Comparing methods with experiment: lattice constant a

### 24R-SiC
| source | value | notes |
|---|---|---|
| GGA-PBE | 3.095 Å | calculated |
| LDA | 3.067 Å | calculated |
| GGA-PBEsol | 3.081 Å | calculated |
| lab | 3.08 Å | 21R |

### B2 ScIr (Pm-3m)
| source | value | notes |
|---|---|---|
| r²SCAN | 3.212 Å | calculated |
| GGA-PBEsol | 3.191 Å | calculated |
| HSE06 | 3.205 Å | calculated |
| lab | 3.205 Å | CsCl type |
| lab | 3.206 Å | - |

### CeGeO4 (I41/a)
| source | value | notes |
|---|---|---|
| GGA-PBEsol | 5.068 Å | calculated |
| lab | 5.05 Å | scheelite type |

### CaNiBN (P4/nmm)
| source | value | notes |
|---|---|---|
| GGA-PBEsol | 3.481 Å | calculated |
| lab | 3.534 Å | tetragonal |
| lab | 3.532 Å | tetragonal |
| lab | 3.536 Å | tetragonal |

### half-Heusler MgPtSb (F-43m)
| source | value | notes |
|---|---|---|
| GGA-PBE | 6.349 Å | calculated |
| GGA-PBEsol | 6.273 Å | calculated |
| r²SCAN | 6.293 Å | calculated |
| lab | 6.263 Å | filled zincblende type |

### NaNbN2 (R-3m)
| source | value | notes |
|---|---|---|
| r²SCAN | 3.125 Å | calculated |
| GGA-PBEsol | 3.108 Å | calculated |
| lab | 3.144 Å | single crystal, single-crystal diffraction |

### CsMnP (P4/nmm)
| source | value | notes |
|---|---|---|
| GGA-PBEsol | 3.809 Å | calculated |
| lab | 4.28 Å | powder, 5 K, neutron diffraction |
| lab | 4.304 Å | 295 K, neutron powder diffraction |

### cubic perovskite KCoF3
| source | value | notes |
|---|---|---|
| LDA | 3.942 Å | calculated |
| r²SCAN | 4.051 Å | calculated |
| GGA-PBEsol | 4.021 Å | calculated |
| lab | 4.069 Å | perovskite, 298 K, cubic or pseudocubic cell |